DFT results

| Crystal | Symmetry | Method | Computed band gap [eV] | lab value |
|---|---|---|---|---|
| NaCaIrH6 | F-43m | HSE06 hybrid DFT | 4.82 | - |
| SrTiN2 | P4/nmm | evGW0 | 2.32 | band gap 1.63 eV (polycrystal, optical absorption edge) |
| MgNbN₂ | P6₃/mmc, No. 194 | HSE06 hybrid DFT | 0.00 | - |
| CuZn₂InS₄ | Pmn2₁, No. 31 | HSE06 hybrid DFT | 2.06 | - |
| Cd₃BeS₄ | I-42m, No. 121 | HSE06 hybrid DFT | 2.75 | - |
| BaEuZr₂O₆ | P4/mmm, No. 123 | HSE06 hybrid DFT | 2.44 | - |
| LaAsOS₂ | P2₁/c, No. 14 | HSE06 hybrid DFT | 2.43 | - |
| beta-LiAsSe₂ | - | HSE06 hybrid DFT | 1.27 | band gap 1.11 eV (powder) |
| WIn16Ga15Sb32 | I-4m2 | r2SCAN+rVV10 | 0.00 | - |
| alpha-SnO | P4/nmm | HSE06 hybrid DFT | 2.02 | band gap 0.7 eV (indirect, optical absorption) |
| Rb2AgNbTe4 | Fddd | HSE06 hybrid DFT | 1.82 | - |
| La₃PdCu₃ | Cmcm, No. 63 | r2SCAN meta-GGA | 0.00 | - |
| BaCa₂MgSi₂O₈ | P-3, No. 147 | HSE06 hybrid DFT | 6.93 | - |
| CrP₂ | C2/m, No. 12 | r2SCAN meta-GGA | 0.00 | - |
| Li₃Hg₃Sn | R3m, No. 160 | r2SCAN+rVV10 | 0.00 | - |
| Zn₅TeS₄ | R3m, No. 160 | r2SCAN+rVV10 | 0.66 | - |